Calculated properties

With r²SCAN+SOC, we obtain for Ga3SbNAs3 (space group Pmm2) a volume of 21.4 Å3/atom.
With PBEsol+D3(BJ), we obtain for Ca4Bi2O (space group I4/mmm) a volume of 24.7 Å3/atom.
Calculations on TaNbSe (space group P4/nmm) with r²SCAN+SOC yield a near-Fermi-level density of states (DOS, window half-width ≈ 0.4 eV) of 0.527 states/eV per atom.
With hybrid DFT (HSE06), we obtain for LiNaO (space group P4/nmm) a theoretical lowest direct bandgap of 3.584 eV.
With DFT (r2SCAN), we obtain for kesterite Cu2MnSnS4 (remark: not the ground state) a maximum local spin moment of 4.236 Bohr magnetons. As measured, Cu2MnSnS4 (I-42m) has an ordered moment of 4.28 μB (for Mn, at 2 K, by neutron diffraction, on a single crystal).
With hybrid DFT (HSE06), we obtain for Rb2Ag2SeTe (space group P-6m2) (-2% biaxial strain parallel to (10-10)) a lowest zone-center optical phonon frequency (negative if imaginary) of 38.52 1/cm.
Calculations on ReNiPdSe6 (space group P312) with MGGAC yield a near-Fermi-level density of states (DOS, window half-width ≈ 0.2 eV) of 0.806 states/eV per atom.
Calculations on spinel Mg2SiO4 with DFT (LDA) yield a volume of 9.2 Å3/atom. As measured, it has a volume of 9.36 Å³/atom (diffraction).
With DFT (PBEsol), we obtain for L12 NbRh3 (-3% biaxial strain parallel to (111)) a volume of 13.6 Å3/atom. As measured, unstrained NbRh3 (Pm-3m) has a volume of 14.43 Å³/atom (diffraction).
With DFT (PBEsol), we obtain for Al4PAs3 (space group Pmm2) a heat of formation of -0.47 eV atom⁻¹.
With WC, we obtain for PtS (space group P42/mmc) (ε_[100] = -1%, uniaxial) a strain energy per atom of 0.959 meV atom⁻¹ and a σ (uniaxial, tension positive) of -1.498 GPa.
With BEEF-vdW, we obtain for NbWTa2Si4 (space group Pmm2) a near-Fermi-level density of states (DOS, window half-width ≈ 0.2 eV) of 0.476 states/eV per atom.
Calculations on TiMoSi (space group P-62m) with DFT (r2SCAN) (remark: doubtful: the average over energy may be far from the value at the Fermi level itself, and can even change the other way) yield a near-Fermi-level density of states (DOS, window half-width ≈ 0.2 eV) of 0.861 states/eV per atom.
Calculations on ZrFe4Au (space group F-43m) (-1.5% biaxial strain in (001), no Poisson relaxation) with EAM (force field) yield a lowest zone-center optical phonon frequency (negative if imaginary) of 134.7 1/cm.
Calculations on Nb3Ni (space group Pm-3n) with DFT (LDA) yield a volume of 15.6 Å3/atom.
Calculations on Ti3WZn2 (space group P4/mmm) (at the lattice parameters of Ti3WAl2) with r²SCAN+SOC yield a near-Fermi-level density of states (DOS, window half-width ≈ 0.2 eV) of 0.756 states/eV per atom.
Calculations on Sc3YAl8 (space group P3m1) with PET-OMat-S (machine-learned potential) yield a B0 of 84 GPa.
With PBEsol+SOC, we obtain for CsNdS2 (space group P63/mmc) (at 3 GPa) a maximum local spin moment of 2.851 Bohr magnetons and a maximum on-site orbital magnetic moment (absolute value) of 1.896 Bohr magnetons.
Calculations on CaTa2O6 (space group P-31m) with DFT (r2SCAN) yield an elastic modulus C13 of 60.13 GPa, an elastic modulus C33 of 111.0 GPa, an elastic modulus C44 of 46.03 GPa, a Poisson's ratio from the Hill-averaged bulk and shear moduli of 0.292, a polycrystalline longitudinal sound velocity of 5.257 km/s and a polycrystalline transverse sound velocity of 2.850 km/s.
With DFT (PBEsol), we obtain for CdHg2STe2 (space group P3m1) (remark: doubtful: two programs disagree under PBEsol) a lattice thermal conductivity (κxx + κyy + κzz)/3 at 300 K of 1.000 W m⁻¹ K⁻¹, an in-plane (⊥ c) lattice thermal conductivity at 300 K of 1.040 W m⁻¹ K⁻¹, a c-axis lattice thermal conductivity at 300 K of 0.921 W m⁻¹ K⁻¹ and an average κL at 300 K (isotopically pure) of 1.004 W m⁻¹ K⁻¹.
With HSE12s, we obtain for LiAlGe (space group F-43m) a theoretical electronic band gap of 0.37 eV.
Calculations on Pb3Zn2STe4 (space group Cm) with DFT (LDA) (remark: doubtful: it includes the strain energy of another functional's geometry) yield a heat of formation of -0.23 eV atom⁻¹.
Calculations on Ba4RhAsBrCl (space group P2/m) (ε_[010] = +2%, uniaxial) with DFT (PBEsol) (remark: doubtful) yield an ε(0) of 23.5.
Calculations on CsCdInBr2Cl4 (space group C2) with PET-OMat-S (machine-learned potential) (remark: without LO-TO splitting) yield a highest optical phonon frequency at Γ of 241 1/cm.